DFT results

RPBE run on zircon-type TbVO4 finished: V/N = 14.2 Å^3/atom; vs measured: volume = 13.58 Å³/atom (diffraction)
vdW-DF3-opt2 run on Lu5Ge3 [P6_3/mcm] finished: ΔHf = -0.80 eV/atom; vs measured: formation enthalpy = -744.8 kJ/mol (298.15 K)